DFT results

At the PBE level, the L12 Pt3Ti(111) surface shows a work function of 5.2 eV. Experiment gives it a work function of 5.02 eV (single crystal, (111) face, ultraviolet photoelectron spectroscopy).
According to r2SCAN, the trigonal Al3Cu2(11-20) surface (space group P-3m1) has a work function of 4.6 eV.
At the r2SCAN+rVV10 level, the orthorhombic Co3NiSrTh4(001) surface (space group Pmmn) (NSP calculation) shows a work function of 2.5 eV.
According to PBE, the cubic PaTh3(110) surface (space group Pm-3m) has a work function of 3.2 eV.
At the r2SCAN level, the orthorhombic GePtSm(201) surface (space group Pnma) shows a work function of 3.4 eV.
According to r2SCAN, the cubic MgPd2Sb(110) surface (space group Fm-3m) has a work function of 4.3 eV.
At the r2SCAN+rVV10 level, the (100) surface of rock-salt LuS (space group Fm-3m) shows a work function of 2.4 eV.
At the r2SCAN level, the orthorhombic LaNiSi2(100) surface (space group Cmcm) (NSP calculation) shows a work function of 3.8 eV.
At the r2SCAN level, the tetragonal Ge2Ni2Y(112) surface (space group I4/mmm) (NSP calculation) shows a work function of 4.3 eV.
According to r2SCAN, the tetragonal La2NO(112) surface (space group I4_1/amd) has a work function of 3.0 eV.
At the r2SCAN level, the cubic PtRhY2(211) surface (space group Fm-3m) shows a work function of 3.1 eV.
According to r2SCAN, the (201) surface of Ni2Ge (space group Pnma) (no spin) has a work function of 4.8 eV.